Computed values

Compound  Space group  lab value  Theory  Result
strontium copper tungstate  #12  Sr2CuWO6 (I4/m): ordered moment 0.57 μB (for Cu, 3 K, high-flux neutron powder diffraction)  DFT-HSE06  maximum absolute local magnetic moment on Cu (atomic-sphere integration) 0.78 μB
LiScVF6  #102  -  r²SCAN+U  mean atomic volume 11.9 Å^3/atom
HgSb2  #141  -  r²SCAN+rVV10  reflectivity at 450 nm 80 %; reflectivity at 550 nm 79 %; reflectivity at 633 nm 78 %; reflectivity at 650 nm 78 %
VPd7  #139  -  DFT-r2SCAN  N_3d(EF) of V in states/(eV·V atom) 1.74; N_4d(EF) of Pd in states/(eV·Pd atom) 0.92
Sc6IrPd5  #65  -  DFT-r2SCAN  elastic tensor component C11 190 GPa; elastic tensor component C12 91.9 GPa; elastic tensor component C13 107 GPa; elastic tensor component C22 189 GPa; elastic tensor component C23 107 GPa; elastic tensor component C33 172 GPa
Tl2NiBr5  #107  -  r²SCAN+U+rVV10  mh (∥ ab) 0.32 mₑ; c-axis hole mass mh,c 1.4 mₑ
Nb2Ru3In2  #166  -  DFT-r2SCAN  CIELAB lightness L* 76; a* (CIELAB colour) 0.00; colour coordinate b* -3; chroma C* 3
TlCrHfSe4  #10  -  DFT-HSE06  calculated smallest direct band-gap energy Eg,dir 1.19 eV; bandgap calculated with spin–orbit coupling (SOC) 1.05 eV
Rb3AuBrCl  #11  -  r²SCAN+rVV10  formation enthalpy -1.42 eV per atom
LaPd8Ga4  #139  -  DFT-r2SCAN  DOS at EF 0.44 per eV per atom
NaSn2VCl8  P2/m  -  r²SCAN+U+rVV10 shifted to the HSE06 gap  principal refractive index at 589 nm (30° from a) 2.10; nb(589 nm) 2.11; refractive index at 27° from [001] at a wavelength of 589 nm 2.25
Y2CuAu  #11  -  DFT-r2SCAN  bare intraband plasma frequency ħω_p 3.42 eV; minimum unscreened plasma energy over polarizations 3.05 eV; lowest plasmon frequency 12.12 eV; Q_LSP (−ε′/ε″) at 633 nm 0.76; αs (opaque sample) 37 %; luminous transmittance of a 10 nm thick film 41 %
Ti5Te  #189  -  DFT-r2SCAN  product of resistivity and electron mean free path along the least favourable axis 19.1 ×10⁻¹⁶ Ω m²; spin polarization of the current -7 %
K3Ag2PbF9  #164  -  DFT-HSE06  maximum absolute local magnetic moment on Ag (atomic-sphere integration) 0.22 μB
Tl2SnTe5  I4/mcm  -  r²SCAN+rVV10  DOS(EF) (with SOC) 0.03 per eV per atom
CrTa2O5N  #31  -  r²SCAN+U  elastic tensor component C44 222 GPa; elastic tensor component C55 118 GPa; elastic tensor component C66 121 GPa
Ca2Cu3Zn  Fmmm  -  DFT-r2SCAN  CIELAB lightness L* 84; a* (CIELAB colour) -1; colour coordinate b* 6; chroma C* 7
Sr2CeCu2Se5  C2/m  -  r²SCAN shifted to the HSE06 gap  long-wavelength refractive index 2.83; high-frequency dielectric constant 7.99; index of refraction at 589 nm 2.76; optical birefringence (λ → ∞) 0.433; birefringence at 589 nm 0.227; E_onset (direct absorption, α = 1/μm) 1.29 eV
Pd2Pt2Cu  Immm  -  DFT-r2SCAN  formation enthalpy -0.07 eV per atom
Ba2PaOsO8  #2  -  DFT-r2SCAN  formation enthalpy -2.62 eV per atom
Ca2Pt7InP3  #119  -  DFT-r2SCAN  formation enthalpy -0.95 eV per atom
Ba3Fe2O5Te  P4/mmm  -  DFT-r2SCAN  Néel temperature TN 517 K; mean-field ordering temperature 1060 K; paramagnetic Curie–Weiss temperature -1110 K; spin-wave bandwidth 115 meV; maximum magnon velocity 41 km s⁻¹; smallest spin wave velocity 8.0 km s⁻¹
LuCoH3  #63  -  DFT-r2SCAN  average spin moment ms per Co site including the moments it induces 0.86 μB
Sr2YBiO6  R-3  -  DFT-HSE06  calculated smallest direct band-gap energy Eg,dir 4.04 eV; bandgap calculated with spin–orbit coupling (SOC) 4.00 eV; calculated minimum vertical band gap in the presence of SOC 4.09 eV